DFT-PBEsol gives monoclinic ScGaAl2P4 (No. 12) a volume of 16.8 Å³ per atom.
Measurements on unstrained CdO (Fm-3m) find a volume of 12.94 Å³/atom (diffraction). DFT-PBEsol predicts that monteponite (CdO) ((001) in-plane biaxial strain of -2%) has a volume of 12.7 Å³ per atom.
rSCAN predicts that WMn2In (P4/mmm) (remark: doubtful) has a volume of 15.9 Å³ per atom.
r²SCAN+D3(BJ) predicts that orthorhombic BiNS2Cl6 (No. 71) has a volume of 26.1 Å³ per atom.
When C10HgMn2O10 (P-1) is measured, the volume is 16.19 Å³/atom (diffraction). r²SCAN+rVV10 gives triclinic C10HgMn2O10 (No. 2) a volume of 14.7 Å³ per atom.
MACE-MPA-0 (machine-learned potential) predicts that Ru2IrO6 (P-3m1) has a volume of 9.8 Å³ per atom.
DFT-HSE06 predicts that cubic NbV4Rh (No. 216) (-3% [001] uniaxial strain) has a volume of 13.9 Å³ per atom.
DFT-r2SCAN predicts that rhombohedral Cs2K2HgSb2 (No. 166) has a volume of 50.6 Å³ per atom.
DFT-r2SCAN gives hexagonal Ti4GaC3 (No. 194) ((0001) in-plane biaxial strain of +2%) a volume of 12.3 Å³ per atom.
DFT-PBEsol gives tetragonal Y2Hg2In (No. 127) a volume of 24.6 Å³ per atom.
Measurements on CaC2 (P-1) at ambient pressure find a volume of 16.32 Å³/atom (diffraction). PET-OMAD-S (machine-learned potential) predicts that tetragonal CaC2 (No. 139) (at 4 GPa) has a volume of 14.5 Å³ per atom.
As measured, HgF (I4/mmm) at ambient pressure has a volume of 18.25 Å³/atom (diffraction). vdW-DF-cx gives tetragonal HgF (No. 139) (at 1 GPa) a volume of 17.4 Å³ per atom.
DFT-r2SCAN gives tetragonal TaMo8 (No. 139) ((100) in-plane biaxial strain of +0.5%) a volume of 16.0 Å³ per atom.
DFT-PBEsol gives orthorhombic Rh5Al3 (No. 65) a volume of 13.4 Å³ per atom.
r²SCAN+SOC predicts that rhombohedral Cu6Si (No. 166) has a volume of 11.6 Å³ per atom.
TM predicts that monoclinic AuO (No. 14) has a volume of 14.3 Å³ per atom.
DFT-r2SCAN predicts that tetragonal Hf5Ir4Co (No. 123) (remark: not the ground state) has a volume of 17.1 Å³ per atom.
DFT (LDA) predicts that cubic NaAg3HfTe4 (No. 215) has a volume of 30.2 Å³ per atom.
DFT-HSE06 predicts that hexagonal Zr6MnSn2 (No. 189) (at 2 GPa) has a volume of 21.0 Å³ per atom.
PET-OMat-S (machine-learned potential) predicts that CoPtNi6Si8 (Pm) (-3% biaxial strain in the (001) plane) has a volume of 12.1 Å³ per atom.
HSE06+D3 predicts that trigonal SbSeBr (No. 156) has a volume of 30.3 Å³ per atom.
DFT-r2SCAN predicts that hexagonal Ba2NiCuAs2 (No. 187) has a volume of 24.5 Å³ per atom.
GFN1-xTB (tight binding) gives orthorhombic In2GaAlN4 (No. 38) a volume of 14.7 Å³ per atom.
DFT-PBEsol predicts that tetragonal Hf5IrIn4 (No. 123) has a volume of 20.0 Å³ per atom.
DFT-r2SCAN gives TiMo2SiN2 (P4mm) a volume of 12.1 Å³ per atom.
As measured, C12H14Cl4N4O2Pt (P-1) has a volume of 11.39 Å³/atom (173 K, diffraction). r²SCAN+D3(BJ) predicts that triclinic C12H14Cl4N4O2Pt (No. 2) has a volume of 10.9 Å³ per atom.
DFT-PBEsol gives orthorhombic Mg2SnO4 (No. 36) a volume of 10.7 Å³ per atom.
PET-OMat-S (machine-learned potential) gives tetragonal YScSi (No. 139) a volume of 22.8 Å³ per atom.
Measurements on Ba2ZrO4 (I4/mmm) find a volume of 17.16 Å³/atom (diffraction). SevenNet-l3i5 (machine-learned potential) gives Ruddlesden-Popper Ba2ZrO4 a volume of 17.5 Å³ per atom.
When unstrained GeO2 (P42/mnm) is measured, the volume is 9.21 Å³/atom (diffraction). DFT (LDA) gives α-cristobalite GeO2 (No. 92) (-1.6% [110] uniaxial strain) a volume of 13.6 Å³ per atom.
CHGNet 0.3.0 (machine-learned potential) gives orthorhombic Hf4TiAl3 (No. 69) ((001) in-plane biaxial strain of +1.5%) a volume of 19.4 Å³ per atom.
In experiments on unstrained C3H6N8 (P-1), the volume is 8.57 Å³/atom (150 K, diffraction). r²SCAN+D4 predicts that triclinic C3H6N8 (No. 2) ((001) in-plane biaxial strain of +1%) has a volume of 8.5 Å³ per atom.